First-principles data

Crystal, Symmetry, System, Method, Remark, Result, experimental value
PtNi₃Si₄, "Pm, #6", "neutral platinum on the nickel site (Pt_Ni) (site 3 of 3), 32-site supercell, all Δμ = 0 relative to the elemental phases", r2SCAN meta-GGA, doubtful: it includes the strain energy of another functional's geometry, E_f -0.2 eV, -
InGa₂AlO₆, "R3, #146", "lead-on-indium substitution (Pb_In), 1/4 substitution", GGA-PBE, -, total spin magnetic moment of the cell 0.926 μ_B; largest local magnetic moment (spin contribution) 0.230 μ_B, -
B11 TiAg, P4/nmm, "(110) surface, 6.1 Å film", r2SCAN meta-GGA, -, density of states within about 0.2 eV of the Fermi energy 1.169 states/eV per atom, -
theta-Al2O3, C2/m, "(001) surface, 22.0 Å film", MACE-MPA-0+D3(BJ) (machine-learned potential), -, E_surf 1.7 J/m2, Al2O3 (phase not stated): mean surface energy = 0.905 J/m² (polycrystal)
TiMoCN, P3m1, "neutral C-on-N antisite (next to 6 Mo), 32-atom cell", GGA-PBEsol, -, density of states within about 0.4 eV of the Fermi energy 0.362 states/eV per atom, -
Sb, -, "slab model of the (101̄1) surface, roughly 11 Å in thickness, outermost Sb sites occupied by Sn", DFT-LDA, "doubtful: the cells may differ in a second way, such as a distortion that only some of them made, so their differences needn't come from the stated change", electron work function 4.6 eV, -
PbSn₄SeTe₄, "Fmm2, #42", "antimony-on-tellurium substitution (Sb_Te) (site 2 of 4), 1/12 substitution", revPBE, doubtful, total spin magnetic moment of the cell 0.413 μ_B; largest local magnetic moment (spin contribution) 0.063 μ_B, -
MgZnO2, -, "(11-20) film, about 8 Å thick ({110} on the underlying cubic axes)", PBE+D3(BJ), -, electron affinity χ 3.5 eV, -
CoFe, "Pm3̄m, #221", "(110) surface plane, 9.9 Å thick film", EAM (force field), -, E_surf 1.8 J/m2, -
monoclinic HfO2, P21/c, "(001) surface, 10.6 Å film", r2SCAN meta-GGA, -, theoretical VBM–CBM gap 4.7 eV, "bulk HfO2 (monoclinic, P21/c): band gap = 5.8 eV"
TiCrN₂, "P4/mmm, #123", "(110) surface plane, 4.2 Å thick film", GGA-PBEsol, -, net magnetization 0.5 μB/atom, -
HfTa₂C₃, "P3̄m1, #164", "neutral tantalum monovacancy (V_Ta), supercell of 24 atoms", r2SCAN meta-GGA, -, density of states within about 0.4 eV of the Fermi energy 0.216 states/eV per atom, -
InAlO₃, "R3c, #161", "(112̄0) surface plane, 10.4 Å thick film", GGA-PBE, -, ⟨dNN⟩ 1.926 angstrom; film thickness measured between the outermost atomic centers 9.668 angstrom; minimum distance between any two atoms 1.814 angstrom, -
ZrSiO₄, "C2, #5", -, GGA-PBE, -, volume per atom 24 Å³/atom, ZrSiO4 (I41/amd): volume = 10.90 Å³/atom (diffraction)
HfTiO4, Pmma, "(100) surface, 3.9 Å film", HSE06 hybrid DFT, -, electron affinity χ 3.8 eV, -
W₂Se₃Te, "P2₁/m, #11", "2D sheet, N = 2 layers", PBE+D3(BJ), -, theoretical direct band gap 1.278 eV, -